Calculated properties

| compound | space group | system | expt. | functional | remark | result |
|---|---|---|---|---|---|---|
| low-density amorphous InGaZnO<sub>4</sub> (5.24 g/cm³) | - | O atom (bonded to 1 In, 2 Ga and 1 Zn; 2.86 Å from the defect) at interstitial H (charge -1; as H on metal; nearest metals In at 1.8 Å, Zn at 2.7 Å, Zn at 2.7 Å, Ga at 2.9 Å and Ga at 3.3 Å) | - | r2SCAN meta-GGA | not checked against measurements; a learned potential made the glass; usually not the lowest form at this charge; without the cell's charged background, about 0.2 eV higher per unit of positive charge; with the core hole its sign may differ | initial-state chemical shift of the O 1s binding energy from its mean in the defect-free film 0.56 eV; change in the atom's initial-state O 1s binding energy on introducing the defect -0.45 eV |
| H<sub>2</sub>O adsorbed on the β-Si<sub>3</sub>N<sub>4</sub>(0001) surface bearing 6.0 Cl and 6.0 NH groups per nm² | - | coverage 0.67 per nm², reacted: split into OH (on Si) and HCl (with Cl from the surface, unbound), 1 O-H bond opened | - | r2SCAN+rVV10 | not checked against measurements; other products may be lower | reactive adsorption energy from the gas (negative if exothermic) -0.53 eV |
| α-cristobalite SiO<sub>2</sub> (101) with silanol number α<sub>OH</sub> = 4.9 nm⁻² (single silanols) | - | C atom (in a molecule with no bond to the surface; bonded to H and 2 C) of intact adsorbed hexafluoroacetylacetone (enol), adsorbate coverage of 0.61 per nm² | - | PBEsol ΔSCF on r2SCAN+rVV10 geometries | not checked against measurements | ΔE<sub>B</sub>(C 1s) relative to C bound to H and 2 C in gaseous H(hfac) -0.07 eV |
| H adatom on the Mo(321) surface with an initial F areal density of 10.8 nm⁻² | - | in-plane cell area 1.11 nm² | - | r2SCAN+rVV10//rev-vdW-DF2 | the same calculation in rev-vdW-DF2 missed its lab check on clean surfaces | formation energy relative to H<sub>2</sub>(g) -0.35 eV; change in E<sub>ads</sub> with respect to the pristine surface (positive = less strongly bound) 0.55 eV |
| gas-phase dissociative electron attachment e⁻ + Zr(NEtMe)3 → Zr(NEtMe)2⁻ + NEtMe | - | - | - | r2SCAN-D4//ωB97X-D3(BJ) | not checked against measurements | reaction threshold energy from thermochemistry at 0 K 3.31 eV |
| BSc<sub>3</sub>Tl | Pm-3m | - | a = 4.52 Å (diffraction) | r2SCAN meta-GGA | - | lattice parameter a 4.675 angstrom |
| CH<sub>2</sub>CCH* dissociation into CH<sub>2</sub>C* and CH* on Ru(0001) | - | - | - | RPBE//rev-vdW-DF2 | - | activation energy (E<sub>a</sub>) relative to the adsorbed reactant state 0.77 eV |
| chlorinated m-HfO<sub>2</sub>(-111) with 9.2 Cl/nm² | - | reaction HfI* + 3 Cl* → Hf vacancy + HfCl3I(g) at a top Hf atom (originally bonded to 4 O and 3 Cl), surface area of 1.31 nm² per cell | - | RPBE//r2SCAN+rVV10 | not checked against measurements; includes the strain of a crowded layer; may include a rearrangement of the surface | etch product desorption energy -0.67 eV |
| clean Ir(111) | - | Cl atom (bonded to 3 Ir of the surface) of reacted WCl6 (split into Cl5W (on Ir) and Cl (on Ir)), adsorbate coverage of 0.98 per nm² | - | r2SCAN on r2SCAN+rVV10 geometries | other products may be lower | Cl Bader charge (ground state) -0.35 e; Cl Bader charge (core-hole state, incl. hole charge) 0.02 e; gain in QTAIM electron population of the adsorbate due to the core hole (exaggerates the charge transfer) 0.71 |
| F-for-O substitution in amorphous In-Ga oxide with 1 In to every 5 Ga | - | on a threefold-coordinated O site with Ga (1.87, 1.89 Å) and In (2.13 Å) neighbors in the pristine host | - | DD-PBE0 | a learned potential made the glass; not checked against measurements; one site in one model | O-vacancy filling reaction energy vs. ½F<sub>2</sub> (q<sub>empty</sub> = 0, q<sub>filled</sub> = +1, E<sub>F</sub> at CBM, favorable below zero) -3.98 eV |
| LaIr2Si2 | I4/mmm | r2SCAN structure | - | r2SCAN + SOC + Boltzmann transport with a constant relaxation time | the same calculation in r2SCAN missed its lab check on Hall coefficients for a constant mean free path; so anisotropic that a polycrystal's value can lie far from the mean | ordinary low-field Hall coefficient R<sub>H</sub> for B ∥ a at 295 K (negative for electrons) 4.63 ×10⁻¹⁰ m³/C; low-field ordinary Hall coefficient R<sub>H</sub> at 295 K for B ∥ c 3.36 ×10⁻¹⁰ m³/C; directional mean of the ordinary Hall coefficient for ω<sub>cτ</sub> ≪ 1 at 295 K (R<sub>H</sub> < 0 for electrons) 4.21 ×10⁻¹⁰ m³/C |
| amorphous indium zinc oxide with an atomic In:Zn ratio of 1:5 | - | O atom (bonded to 1 In and 3 Zn; 3.73 Å from the defect) at an O vacancy (charge 0; the missing O was bonded to 4 Zn; nearest metals Zn at 1.4 Å, Zn at 1.7 Å, Zn at 2.1 Å, Zn at 2.5 Å and Zn at 3.6 Å) | - | HSE06 on r2SCAN geometries | such values missed their lab check; a learned potential made the glass | ¹⁷O quadrupolar coupling constant C_Q 6.14 MHz |
| wurtzite ZnO (11-20) slab model (space group P63mc, 10 cation layers, no substrate) | - | NH-for-O exchange at a coverage of 1 per 29 Å² on each surface | - | r2SCAN on r2SCAN+rVV10 geometries | not checked against measurements; sensitive to the arrangement of H | absolute vacuum-level difference between the two surfaces 0.01 eV |
| free-standing (11-20)-cut membrane of corundum-structured Ga<sub>2</sub>O<sub>3</sub> (R-3c) comprising 2 cationic layers | - | Miller indices referred to a 5.0 × 5.0 × 13.4 Å cell, clean surface | - | r2SCAN+rVV10 | the same calculation in HSE06 missed its lab check; it may have no barrier to the lower form; only metastable; the k-mesh can miss a band edge | ionization energy (IE) from the bulk VBM to the mean vacuum level of the two faces 8.33 eV |
| the reaction Cu(hfac)(vtms)* + H* → Cu(vtms)* + Hhfac* on Al-terminated θ-CuAl2(001) | - | Hhfac: hexafluoroacetylacetone (enol), hfac: hexafluoroacetylacetonate, vtms: vinyltrimethylsilane, SiC5H12 | - | harmonic transition-state theory on optB88-vdW//rev-vdW-DF2 | the same calculation in rev-vdW-DF2 missed its lab check on barriers; only an estimate, as no saddle converged | log10 of the site-normalized forward rate constant in s⁻¹ at unit coverages, 200 °C 3.0; log10 of the site-normalized forward rate constant in s⁻¹ at unit coverages, 300 °C 4.8; log10 of the site-normalized forward rate constant in s⁻¹ at unit coverages, 400 °C 6.0; base-10 logarithm of the per-site reverse rate constant in s⁻¹ at 300 °C and unit coverages 3.4 |
| amorphous indium gallium oxide with an atomic In:Ga ratio of 2:1 | - | Ga atom (bonded to 5 O; 3.85 Å from the defect) at interstitial H (charge +1; as a hydroxyl; nearest metals In at 2.5 Å, In at 2.6 Å, Ga at 2.6 Å, In at 2.6 Å and In at 2.7 Å) | - | r2SCAN meta-GGA | not checked against measurements; a learned potential made the glass; without the cell's charged background, about 0.2 eV higher per unit of positive charge; with the core hole its sign may differ | initial-state chemical shift of the Ga 1s binding energy from its mean in the defect-free film 0.28 eV; change in the atom's initial-state Ga 1s binding energy on introducing the defect 0.02 eV |
| 4-layer stack of InSe in AbbA BccB CaaC AbbA stacking | - | stacking read from the bottom up, capitals denote anions, electrostatically doped in a symmetric double-gate geometry, carrier temperature 300 K, ions clamped | - | r2SCAN+rVV10 | not checked against measurements; rough if the carriers fill a light pocket | Fermi level position with respect to the VBM for 3×10¹³ holes/cm² 1 meV; Fermi level position with respect to the VBM for 1×10¹³ holes/cm² 42 meV; Fermi level position with respect to the VBM for 0.3×10¹³ holes/cm² 77 meV; Fermi level position with respect to the CBM for 0.3×10¹³ electrons/cm² 56 meV; Fermi level position with respect to the CBM for 1×10¹³ electrons/cm² 132 meV; Fermi level position with respect to the CBM for 3×10¹³ electrons/cm² 339 meV |
| Si(100)-(2×1), with one H on each dimer atom | - | etch step (*Si)2(*SiH)SiBr + H2O(g) → (*Si)2SiBr(OH) + *SiH2 (H2O breaking the Si-Si dimer bond), 1.18 nm² cell | - | transition-state theory on r2SCAN+rVV10 | this method missed its lab check on barriers | decadic logarithm of the barrier-crossing frequency per vacant site in s⁻¹ from the gas at 1 Torr and 25 °C -17.5; decadic logarithm of the barrier-crossing frequency per vacant site in s⁻¹ from the gas at 1 Torr and 250 °C -9.1; decadic logarithm of the barrier-crossing frequency per vacant site in s⁻¹ from the gas at 1 Torr and 600 °C -4.4; log10 of the forward rate constant (s⁻¹) at 25 °C, starting from the adsorbed reactant -12.4; log10 of the forward rate constant (s⁻¹) at 250 °C, starting from the adsorbed reactant -2.2; log10 of the forward rate constant (s⁻¹) at 600 °C, starting from the adsorbed reactant 3.1 |
| wurtzite GaN with 16.7% B on the cation sublattice | - | (0001) film, -2% epitaxial strain, one Ga<sub>40</sub>B<sub>8</sub>N<sub>48</sub> SQS supercell, single-domain state | - | DFT-LDA | not checked against measurements | piezoelectric tensor component e<sub>33</sub> -0.21 C/m2; piezoelectric tensor component e<sub>31</sub> -0.66 C/m2; piezoelectric tensor component e<sub>15</sub> -0.39 C/m2; clamped-film piezoelectric coefficient e<sub>31</sub>,f -0.61 C/m2 |
| an isolated pair of neutral Te and W atoms | - | lowest electronic state found, classical scattering by the repulsive part of the potential, by centre-of-mass energy | - | scalar-relativistic ωB97M-V | not checked against measurements | transport cross section at 100 eV 5.77 Å²; transport cross section at 300 eV 3.71 Å²; transport cross section at 1000 eV 2.11 Å²; transport cross section at 3000 eV 1.19 Å² |
| rhodium deposition via RhH(PF<sub>3</sub>)<sub>4</sub>(g) + 2 H<sub>2</sub>O<sub>2</sub>(g) → Rh(s) + 4 POF<sub>3</sub>(g) + 5/2 H<sub>2</sub>(g) | - | - | - | RPBE//rev-vdW-DF2 | this method missed its lab check, putting depositions too far uphill | ZPE-uncorrected reaction energy (electronic energies only) -6.28 eV; free energy change of the reaction at 200 °C, 1 bar of each gas -8.64 eV; free energy change of the reaction at 300 °C, 1 bar of each gas -9.03 eV; free energy change of the reaction at 400 °C, 1 bar of each gas -9.41 eV |
| gaseous CoCl2(C2H4) | - | name: dichloro(ethylene)cobalt | - | binary-encounter-Bethe (BEB) theory on Hartree-Fock orbitals with an ωB97M-V threshold | not checked against measurements; Hartree-Fock's electronic state may differ from DFT's | total electron ionization cross section at 70 eV 13.7 Å²; total electron ionization cross section at 100 eV 13.5 Å²; total electron ionization cross section at 200 eV 10.9 Å²; total electron ionization cross section at 500 eV 6.58 Å²; total electron ionization cross section at 1000 eV 4.06 Å² |
| CH<sub>2</sub>CH(ads) → C<sub>2</sub>H<sub>2</sub>(ads) + H(ads) on CoSi(100) with mixed Co/Si termination | - | - | - | RPBE//rev-vdW-DF2 | - | activation energy (E<sub>a</sub>) relative to the adsorbed reactant state 1.59 eV |